Simulation summary

Compound & Space group & Case & experiment & Theory & Result \\
\hline
AgAlSiS4 & I-4, no. 82 & - & - & hybrid DFT (HSE06) & calculated min. direct gap 4.314 eV \\
Cu2MgGeSe4 & I-4 & - & - & B1WC & calculated min. direct gap 1.326 eV \\
MgScNO & P4/mmm & +1.2% uniaxial strain along [001] & - & DD-RSH-CAM & calculated min. direct gap 2.335 eV \\
Ba2In2O5 & P4/mmm, no. 123 & - & Ba2In2O5 (Ima2): optical gap = 2.94 eV (at an unstated temperature, by diffuse reflectance spectroscopy, on a polycrystal) & DD-PBE0+SOC & calculated min. direct gap 2.798 eV \\
Sc2InGaN4 & P2/m, no. 10 & - & - & DD-r²SCANH & calculated min. direct gap 3.028 eV \\
Y5InN6 & P2/m & - & - & DD-RSH-CAM & calculated min. direct gap 1.758 eV \\
Mg2SO & Cmmm, no. 65 & applied [010]–[100] shear of +5.4% & - & hybrid DFT (HSE06) & calculated min. direct gap 3.315 eV \\
AlTaO4 & F-43m & on the lattice of AlVO4 & - & DFT (PBEsol) & calculated min. direct gap 5.161 eV \\
InAl5P4As2 & P3m1, no. 156 & - & - & GW (G0W0 from PBEsol) & calculated min. direct gap 2.054 eV \\
Ba2PtSe & P4/mmm, no. 123 & - & - & hybrid DFT (HSE06) & calculated min. direct gap 1.683 eV; harmonic mean of the directional hole effective masses 0.309 m0 \\
chalcopyrite ZnGeAs2 & - & ε_[100] = -3%, uniaxial & unstrained ZnGeAs2 (I-42d): band gap = 1.15 eV & hybrid DFT (HSE06) & calculated min. direct gap 0.954 eV; E_strain 4.977 meV atom⁻¹; uniaxial stress (tension positive) -2.268 GPa \\
InSe & Pnnm, no. 58 & - & InSe (rhombohedral, R3m): smallest direct gap = 1.35 eV & hybrid DFT (HSE06) & calculated min. direct gap 1.757 eV \\